Calculated properties

| crystal | space group | system | experimental value | theory | remark | result |
|---|---|---|---|---|---|---|
| Au(111) in contact with ZrSiO$_{4}$(101) | - | - | - | r²SCAN+rVV10 | this method failed a lab check: a work of adhesion's change between two substrates | interfacial cleavage energy 0.890 J/m2; interfacial work of adhesion (bounded above by 2γ of the metal) 0.892 J/m2; θ$_{c}$ 106 ° |
| HfW$_{2}$(110) [Fd-3m]/La$_{2}$TiO$_{5}$(001) [Pnma] stack | - | - | - | r²SCAN+rVV10 with HSE06 band edges | this method failed a lab check: a barrier's change between two metals on one substrate | n-type Schottky barrier 0.870 eV; p-type Schottky barrier 4.23 eV |
| a-ZrO$_{2}$–Pt$_{3}$Tc interface | - | - | - | r²SCAN | a learned potential made the glass | work function of the separated electrode 4.99 eV; unrelaxed W$_{sep}$ 2.10 J/m2 |
| PtSe$_{2}$/HgI$_{2}$ bilayer | - | - | - | r²SCAN+rVV10 with HSE06 band edges | this method failed a lab check: barrier for holes | valence band lineup (HgI$_{2}$ measured from PtSe$_{2}$) -0.596 eV |
| YSe(100) [Fm-3m]/Cu$_{2}$CdSnTe$_{4}$(001) [I-42m] stack | - | - | - | r²SCAN+rVV10 with HSE06 band edges | this method failed a lab check: a barrier's change between two metals on one substrate | n-type Schottky barrier 0.401 eV; p-type Schottky barrier 0.111 eV |
| Cd5SeS4 | R3m | - | - | an estimate of the branch point (r²SCAN) | - | E$_{BP}$ − E$_{VBM}$ 1.21 eV |
| AsIn | - | compare: elements | band gap 0.36 eV | LDA | - | calculated Kohn–Sham gap in the local-density approximation (LDA) 0.00 eV |
| VFeSb(110) [F-43m]/BeTe(110) [F-43m] interface | - | - | - | r²SCAN+rVV10 with HSE06 band edges | - | valence band lineup (VFeSb measured from BeTe) 0.767 eV; conduction band lineup (VFeSb measured from BeTe) -0.172 eV |
| Fe$_{3}$C(010) [Pnma] grown on BaMg$_{2}$As$_{2}$(0001) [P-3m1] | - | - | - | r²SCAN+rVV10 | - | shortest interfacial contact distance 2.25 angstrom; interfacial dipole 1.03 eV |
| SnSe$_{2}$(0001) [P-3m1]/Mg$_{4}$Nb$_{2}$O$_{9}$(0001) [P-3c1] interface | - | - | - | r²SCAN+rVV10 with HSE06 band edges | - | valence band lineup (SnSe$_{2}$ measured from Mg$_{4}$Nb$_{2}$O$_{9}$) -0.0671 eV; conduction band lineup (SnSe$_{2}$ measured from Mg$_{4}$Nb$_{2}$O$_{9}$) -4.04 eV |
| MoP(10-10) [P-6m2]/ThSiO$_{4}$(110) [I4$_{1}$/amd] stack | - | - | - | r²SCAN+rVV10 with HSE06 band edges | this method failed a lab check: a barrier's change between two metals on one substrate | n-type Schottky barrier 2.16 eV; p-type Schottky barrier 4.64 eV |
| MgRh$_{2}$W | P4/mmm | - | - | r²SCAN | - | magnetic moment per atom 0.00 μB per atom |
| BaSiO$_{3}$(001) [P2$_{1}$2$_{1}$2$_{1}$] grown on BaTe$_{3}$(101) [P-42$_{1}$m], lattice match 2 | - | - | - | r²SCAN+rVV10 | - | work of separation (WoS) 0.438 J/m2; shortest interfacial contact distance 2.56 angstrom; interfacial dipole -1.22 eV |
| TiN(100) [Fm-3m] grown on ZrB$_{12}$(110) [Fm-3m] | - | - | - | r²SCAN+rVV10 | - | work of separation (WoS) 2.37 J/m2; shortest interfacial contact distance 1.62 angstrom; contact potential across the interface -1.41 eV |
| RuSb$_{2}$(010) [Pnnm] grown on Cu$_{2}$O(110) [Pn-3m] | - | - | - | r²SCAN+rVV10 | - | work of separation (WoS) 1.12 J/m2; shortest interfacial contact distance 2.20 angstrom; interfacial dipole 0.623 eV |
| R-3m KErTe2(0001) on R-3m Bi2Te2Se(0001) | - | - | - | r²SCAN+rVV10 with HSE06 band edges | 4f levels left out | valence band lineup (KErTe$_{2}$ measured from Bi$_{2}$Te$_{2}$Se) 1.25 eV; conduction band lineup (KErTe$_{2}$ measured from Bi$_{2}$Te$_{2}$Se) 2.60 eV |
| Pt(001) in contact with ZnTiO$_{3}$(0001) | - | - | - | r²SCAN+rVV10 | - | interface distance d$_{int}$ 1.92 angstrom |
| Al(100) [Fm-3m] grown on CaCN$_{2}$(11-20) [R-3m], lattice match 4 | - | - | - | r²SCAN+rVV10 | - | shortest interfacial contact distance 2.02 angstrom; interfacial dipole 1.82 eV |
| Cu$_{3}$Sn(100) [Pmmn] grown on Cu$_{2}$CdSiTe$_{4}$(110) [I-42m] | - | - | - | r²SCAN+rVV10 | this method failed a lab check: work of separation | work of separation (WoS) 0.934 J/m2 |
| Ba$_{2}$Nb$_{5}$O$_{9}$(001) [P4/mmm] grown on Rb$_{2}$O(111) [Fm-3m] | - | - | - | r²SCAN+rVV10 | this method failed a lab check: work of separation | work of separation (WoS) 1.25 J/m2 |
| FeGe on Si(111) | - | - | - | r²SCAN with HSE06 band edges | - | n-type Schottky barrier 0.457 eV; p-type Schottky barrier 0.662 eV |
| AlWO$_{4}$(20-1) [C2/m]/Ge(110) [Fd-3m] interface | - | - | - | r²SCAN+rVV10 with HSE06 band edges | - | valence band lineup (AlWO$_{4}$ measured from Ge) -1.88 eV; conduction band lineup (AlWO$_{4}$ measured from Ge) -0.225 eV |
| InP(110) [F-43m] grown on CsS(101) [Immm] | - | - | - | r²SCAN+rVV10 | - | work of separation (WoS) 0.543 J/m2; shortest interfacial contact distance 2.65 angstrom; interfacial dipole 3.63 eV |
| In$_{0.0625}$Al$_{0.5625}$Ga$_{0.375}$N/Ga$_{0.875}$In$_{0.125}$N interface, pseudomorphic on GaN(0001) | - | - | - | HSE06 + SOC | this method failed a lab check: barrier for holes | valence band lineup (In0.0625Al0.5625Ga0.375N measured from Ga0.875In0.125N) -0.409 eV |